Calculated properties

crystal, space group, system, measured, theory, volume per atom [Å³/atom]
hexagonal Ca1 Hg1 O1 S1, P6_3mc, (0001) plane strained biaxially by -1.6%, -, DFT (LDA), 18.6
wurtzite gallium monoarsenide, -, -, GaAs (F-43m): volume 22.59 Å³/atom (diffraction), PET-MAD-S 1.6+D3(BJ) (machine-learned potential), 22.5
orthorhombic F3 Pd4 S5, Imm2, at 9 GPa, -, CHGNet 0.3.0 (machine-learned potential), 15.6
double perovskite strontium magnesium molybdenum oxide, I4/m, -, Sr2MgMoO6 (P-1): volume 12.29 Å³/atom (diffraction), r2SCAN+D3(BJ), 12.2
W3Ge2Si4, Cm, at 4 GPa, -, DFT (LDA), 13.4
cubic titanium orthosilicate, F-43m, (001) plane strained biaxially by -1.5%, -, rigid-ion Morse (force field), 19.8
WSnS4, Imma, +0.5% uniaxial strain along [010], -, DFT-PBEsol, 22.4
cubic caesium lead bromide, -, -, volume 40.45 Å³/atom (diffraction), DFT-r2SCAN, 42.0
orthorhombic Na1 O5 V2, Cmcm, -, "Na1 O5 V2 (Pmmn): volume 12.25 Å³/atom (295 K, diffraction)", DFT-r2SCAN, 14.0
monoclinic Co1 Hf1 P1 Zr1, P2_1/m, -, -, DFT-PBE, 16.4
L12 Pt3Sn, Pm-3m, -, volume 16.00 Å³/atom (diffraction), optB88-vdW, 17.0
rhombohedral Al2 Bi1 La1 O6, R32, -, -, PET-OMat-S (machine-learned potential), 11.1